First-principles data

SnGeSiO6 (P2)
functional: DFT (PBE)
electron band mass: 0.49 m0

NiO2 (Fd-3m), -1% biaxial strain in the (001) plane
functional: DFT (PBE)
atomic volume: 10.5 A^3/atom

SrAlSi (strontium aluminum silicide) (P-6m2)
functional: BLYP
remark: doubtful: it includes the strain energy of another functional's geometry
ΔHf: -0.45 eV/atom

TiCrC2 (titanium chromium carbide) (R-3m), (11-20)-plane biaxial strain: -1.6%
functional: DFT-LDA
density of states within about 0.2 eV of the Fermi energy: 0.502 states/eV per atom
⟨vF⟩: 2.841 10⁵ m/s

BaSrTi2O6 (barium strontium titanium oxide) (P4/mmm), ε_[100] = +1.2%, uniaxial
functional: DFT (PBEsol)
computed minimum direct band gap: 1.881 eV
lab value: BaSrTi2O6 (alloy, Pm-3m): smallest direct gap 3.96 eV (film, optical transmittance)

CoPdB (cobalt palladium boride) (Ima2)
functional: DFT (PBEsol)
density of states within about 0.2 eV of the Fermi energy: 0.940 states/eV per atom
DOS spin polarization near EF: -41.89 %
largest on-site spin moment: 0.636 μB

wurtzite SiC, (10-10)-plane biaxial strain: +0.75%
functional: HSE06@PBE
computed band-gap energy: 3.14 eV
lab value: unstrained SiC (2H, P63mc): band gap 3.3 eV (298 K, indirect, approximate)

InNbS4 (indium niobium sulfide) (R-3m)
functional: LAK
remark: doubtful: it includes the strain energy of another functional's geometry
ΔHf: -0.64 eV/atom

Ag-Cu-Sn compound AgCu5Sn2 (Pm), ε_[001] = +0.8%, uniaxial
functional: DFT (PBE)
atomic volume: 15.6 A^3/atom

YInSi2O7 (C2), -3% uniaxial strain along [001]
functional: DFT (PBE)
first-shell In bond distance (max.): 2.215 Å
mean ε_trans: 1.018 %

ZrSiO4 (P-4m2)
functional: GW (G0W0 from PBE)
computed minimum direct band gap: 3.886 eV

InGaSeTe (R3m), (0001)-plane biaxial strain: +1%
functional: PBE+D3(BJ)
strain along the (0001) plane normal: -0.699 %

HfZrO4 (P-4m2), at 3 GPa
functional: DFT (PBEsol)
unit cell dimension a: 3.556 Å
c: 5.118 Å
density ρ: 8.564 g/cm^3
mean nearest-neighbour distance: 2.067 Å

berndtite (SnS2) (P-3m1), (0001)-plane biaxial strain: +0.8%
functional: PBE+D3(BJ)
remark: without LO-TO splitting
top zone-centre optical mode: 327 1/cm
lab value: unstrained SnS2 (P-3m1): highest zone-centre phonon 339 cm⁻¹ (single crystal, room-temperature far-infrared reflectivity)

Mo-Co-Al compound MoCo2Al (Fm-3m), ε_[001] = -1.5%, uniaxial
functional: DFT-LDA
density of states within about 0.2 eV of the Fermi energy: 1.170 states/eV per atom
⟨vF⟩: 2.044 10⁵ m/s
DOS spin polarization near EF: -35.31 %
largest on-site spin moment: 0.730 μB
E(ε) − E(0): -0.054 meV atom⁻¹
uniaxial tensile stress (negative in compression): -0.152 GPa

IrCoNiSi6 (iridium cobalt nickel silicide) (P3m1), P = 4.5 GPa
functional: DFT-LDA
density of states within about 0.2 eV of the Fermi energy: 0.236 states/eV per atom